Simulation summary

When a (100) slab of Ni2 Sc2 Sn1 in #127 (7.0 Å film) is calculated with GGA-PBEsol, the work function Φ is 3.51 eV.
We ran GGA-PBE on a (11-20) slab of F6 Fe1 Li1 Rb2 in #164 (12.1 Å film) and found that its magnetic moment per atom is 0.50 μB per atom.
When a (111) slab of L12 PtFe<sub>3</sub> (8.6 Å film) is calculated with GGA-PBE, the mean nearest-neighbour distance is 2.612 Å, the film thickness t from the outermost nuclear positions is 6.459 Å and the shortest interatomic distance d<sub>min</sub> is 2.584 Å.
We ran PET-OMat-S (machine-learned potential) on Al1 In1 N2 in #166 and found that its volume per atom is 10.7 Å³/atom.
When Ge1 N8 Si5 in #6 is calculated with r2SCAN0, the theoretical largest spacing between adjacent energy levels near the Fermi level is 6.457 eV and the theoretical energy of the lowest unoccupied state relative to the highest occupied state is 6.457 eV.
We ran PET-MAD-S 1.6 (machine-learned potential) on a (100) slab of Lu1 Os2 Si2 in #139 (8.2 Å film) and found that its surface energy σ is 2.65 J/m².
We ran LAK on Hf1 N6 Zr5 in #187 and found that its density of electronic states g(E) within roughly 0.4 eV on either side of the Fermi level is 0.263 states/eV per atom.
As measured, LiTaO3 (R3c) has a volume of 10.56 Å³/atom (diffraction). When ferroelectric lithium tantalate in #161 is calculated with LDA, the volume per atom is 10.2 Å³/atom.
We ran GGA-PBE on a (110) slab of Co2 Fe1 Si1 in #225 (3.9 Å film) and found that its density of electronic states g(E) within roughly 0.2 eV on either side of the Fermi level is 0.800 states/eV per atom, its spin polarisation of the electronic states near the Fermi level is -31.29 % and its maximum site-projected spin moment is 2.890 μB.
When a (10-10) slab of Ti<sub>2</sub>AlC MAX phase in #194 (13.3 Å film) is calculated with GGA-PBE, the work function Φ is 3.70 eV.
We ran PBE0 on carbon-site arsenic in zinc-blende germanium carbide in #216 (1 in 16) and found that its theoretical largest spacing between adjacent energy levels near the Fermi level is 1.610 eV and its theoretical energy of the lowest unoccupied state relative to the highest occupied state is 0.000 eV.
When the (11-20) surface of GaAlN2 in P3m1 (7.9 Å film) is calculated with HSE06@PBE, the CBM depth below vacuum is 3.30 eV.
We ran GGA-PBEsol on a (100) slab of Al4 Ba1 in #139 (9.0 Å film) and found that its density of electronic states g(E) within roughly 0.2 eV on either side of the Fermi level is 0.491 states/eV per atom.
When a (010) slab of C6 Hf1 Si3 Ti2 in #8 (4.8 Å film) is calculated with GGA-PBEsol, the CBM depth below vacuum is 4.26 eV.
We ran r2SCAN+rVV10 on a two-dimensional structure of Sb<sub>2</sub>S<sub>3</sub> (antimony trisulfide) in #12 (1 layer) and found that its ionization potential (IP) is 6.30 eV.
We ran GGA-PBE on B2 Te5 in #87 and found that its lattice constant a is 7.982 Å and its unit-cell edge length c is 6.162 Å.